DFT results

According to PBEsol, a (110)-oriented Co1 Hf1 Ir1 Sc1 surface (F4̄3m, cubic) (6.7 Å thick) has a density of electronic states g(E) within roughly 0.2 eV on either side of the Fermi level of 0.671 states/eV per atom, a degree of spin polarisation around E_F of 1.65 % and a largest local magnetic moment (spin contribution) of 0.366 μB.

According to GAM, substitutional Sb on the Se site (Sb_Se) in Cd2 Se4 Sn1 (I4̄2m, tetragonal) (1/20 substitution) has a total spin moment m_s of the cell of 1 μB and a largest local magnetic moment (spin contribution) of 0.282 μB.

According to DD-r2SCANH, a neutral missing Te atom (v_Te) in Cd2 K2 S1 Te2 (C2/m, monoclinic) (supercell size: 28 atoms) has a theoretical widest band gap in the vicinity of the Fermi level of 1.818 eV and a theoretical HOMO-LUMO gap of 1.818 eV.

At the r²SCAN level, substitutional Mo on the Nb site (Mo_Nb) (next to 2 C and 4 N) in C2 N2 Nb3 Ti1 (I4/mmm, tetragonal) (1/12 substitution) shows a density of electronic states g(E) within roughly 0.4 eV on either side of the Fermi level of 0.424 states/eV per atom.

At the r2SCAN+SOC level, substitutional Nb on the Zr site (Nb_Zr) in Ga1 N1 Zr2 (P6₃/mmc, hexagonal) (1/16 substitution) shows a density of electronic states g(E) within roughly 0.4 eV on either side of the Fermi level of 0.364 states/eV per atom.

According to MVS, Ga1 Ir1 V6 (Pm3̄, cubic) has a density of electronic states g(E) within roughly 0.4 eV on either side of the Fermi level of 0.888 states/eV per atom.

According to r²SCAN, Zr3NiCu2Al3 (P-62m) has an a-axis length of 6.518 Å, a unit cell dimension c of 3.977 Å, a crystallographic density D_x of 6.133 g cm⁻³, an average nearest-neighbor distance ⟨d_NN⟩ of 2.570 Å and an average distance from Cu to its 9 nearest neighbors of 2.708 Å.

According to r2SCAN+D3(BJ)-ATM, S8 V5 (C2/m, monoclinic) has a largest local magnetic moment (spin contribution) of 1.877 μB. As measured, it has an ordered moment of 1.5 μB (for V, neutron diffraction).

According to PBEsol, a neutral missing Pu atom (v_Pu) in Cl3 Pu1 (P6₃/m, hexagonal) (supercell of 24 atoms, under plutonium-rich conditions) (remark: doubtful) has a ΔE_f of 6.7 eV.

According to HSE06, the (100) surface of Sr2FeReO6 (I4/m) (11.0 Å film) (remark: doubtful: this k-mesh is coarse for a metal) has a CBM depth below vacuum of 3.3 eV.

At the r²SCAN level, Ge3 Lu4 O14 Sn1 (R3̄m, rhombohedral) shows a V/N of 11 A^3/atom.

According to PBEsol, Co2 Ge4 La3 (C2/m, monoclinic) has an a-axis length of 11.37 Å, a b-axis length of 4.166 Å, a unit cell dimension c of 8.162 Å, a crystallographic density D_x of 7.454 g cm⁻³, an average nearest-neighbor distance ⟨d_NN⟩ of 2.589 Å and an angle between the a and c axes of the conventional cell of 108.0 degrees.